Simulation summary

formula & symmetry & experimental value & method & formation enthalpy [eV per atom] \\
\hline
Gd₃NSe₃ & Pnma & - & r2SCAN+rVV10 & -2.12 \\
D022 VPt₃ & - & formation enthalpy = -110 kJ/mol (direct synthesis calorimetry at 1473 K) & r²SCAN & -0.52 \\
SmCrTeO₆ & P3̄1c & - & r2SCAN+U & -2.39 \\
Nb₆Mo₅Ir & Immm & - & r²SCAN & -0.24 \\